When rhombohedral LiNbSe₃ (space group R3̄c, #167) is calculated with GGA-PBEsol (remark: doubtful), the DOS within ~0.2 eV of E_F is 0.162 states/eV per atom.
We ran GGA-PBEsol on Cr3MnGaSn (space group P4mm) (on the lattice of Cr3MnGaAl) and found that its DOS within ~0.2 eV of E_F is 0.767 states/eV per atom.
We ran r²SCAN on D023 hafnium trialuminide and found that its DOS within ~0.2 eV of E_F is 0.272 states/eV per atom and its m.p. is 1780 K. Measurements on it find a melting point of 1863 K (assessed phase diagram).
When monoclinic I₂SeSi (space group C2/m, #12) is calculated with GGA-PBE, the DOS within ~0.2 eV of E_F is 0.429 states/eV per atom.